DFT results

1. K2SrBe2F8 (space group R-3m): AFQMC on cohesion (against r²SCAN) change in cohesive energy on going from DFT to auxiliary-field QMC -0.06 eV per atom
2. Co10RuB3 (space group Fm-3m): DFT (r2SCAN) ρ 8.62 g/cc, energy relative to the most stable decomposition products 86 meV atom⁻¹, atomization energy per atom 5.20 eV per atom, DOS at the Fermi level 0.71 per eV per atom
3. SiICl2 (space group P-1): rev-vdW-DF2 ρ 2.84 g/cc
4. Ba5(BO3)3Br (space group C222_1): PBE0 calculated band gap Eg 6.2 eV
5. CsMgI3 (space group P6_3/mmc), (11-20) facet: DFT (r2SCAN) surface energy γ 0.1 J/m²
6. Nb5C2 (space group C2/c): DFT (r2SCAN) ρ 7.83 g/cc, energy relative to the most stable decomposition products 89 meV atom⁻¹, atomization energy per atom 7.19 eV per atom, DOS at the Fermi level 0.55 per eV per atom
7. Na4ReN3 (space group Cc): DFT (r2SCAN) ΔHf -0.4 eV per atom
8. SrTi2O5 (space group Cmcm): r²SCAN+U volume 12 Å3/atom; vs measured: SrTi2O5 (Cmm2): volume 24.65 Å³/atom (diffraction)
9. NiO (space group Fm-3m), start: r²SCAN: spin-polarised G₀W₀@r²SCAN lowest empty d level relative to the conduction band minimum (G0W0 on top of r²SCAN) 0.23 eV
10. Sm4InS2 (space group Cmcm), (023) facet: r²SCAN+rVV10 E_vac − EF 3.0 eV
11. Sc4Ni3Sn4 (space group R3): DFT (r2SCAN) calculated band gap Eg 0.0 eV
12. Co5Ir3 (space group C2/c): PBEsol+DMFT at 600 K with a fixed double counting, paramagnetic PM-state E_gap (DMFT) 0.0 eV, m*/m_band (DMFT) 1.78, DMFT electronic specific heat coefficient per formula unit 72.0 mJ/(mol K²), largest instantaneous local magnetic moment along one axis from DMFT 1.62 μB, DMFT long-time local moment along one axis in the paramagnetic state, maximum over sites 0.69 μB
13. boron subarsenide (B6As): AFQMC on the volume (with the RPA's size correction and r²SCAN's curve) bulk modulus from auxiliary-field quantum Monte Carlo 195.4 GPa, V_AFQMC 9.21 Å3/atom; vs measured: bulk modulus 150 GPa (powder, 300 K, synchrotron X-ray diffraction in a diamond anvil cell)
14. MoFeSi (space group Pnma), (210) surface: DFT (r2SCAN) surface energy γ 2.1 J/m²
15. aragonite-type SrCO3, (100) facet: DFT (r2SCAN) surface energy γ 0.6 J/m²
16. NaPtPb2 (space group Cmcm), (170) surface: DFT (r2SCAN) surface energy γ 0.4 J/m²
17. BaCo2Ge2 (space group I4/mmm), (001) facet: DFT (r2SCAN) E_vac − EF 1.3 eV
18. MgTe6O13 (space group R-3), (10-11) facet: DFT (r2SCAN) surface energy γ 0.4 J/m²
19. SrTcO3 (space group Pnma), double counting: following, bands: pbesol, kelvin: 600: PBEsol+DMFT at 600 K, paramagnetic PM-state E_gap (DMFT) 0.9 eV, DMFT long-time local moment along one axis in the paramagnetic state, maximum over sites 2.53 μB, largest instantaneous local magnetic moment along one axis from DMFT 2.776 μB
20. CdMnTe2 (space group R3m): r²SCANh largest local moment 4.49 μB, volume magnetization μ0M 0.00 T, energy by which FM order is favored over the best competing order -31 meV per magnetic atom
21. Y3Ge (space group Pnma), no spin: DFT (r2SCAN) ρ 4.95 g/cc, atomization energy per atom 4.61 eV per atom, DOS at the Fermi level 1.301 per eV per atom
22. AsSe2 (space group P2_1): r²SCAN+rVV10 volume 26 Å3/atom
23. MnCo2Ga3 (space group P4/mmm): r²SCAN, under hydrostatic pressure bulk modulus under hydrostatic pressure 128 GPa
24. bcc Fe (space group Im-3m): DFT (r2SCAN) ΔHf 0.0 eV per atom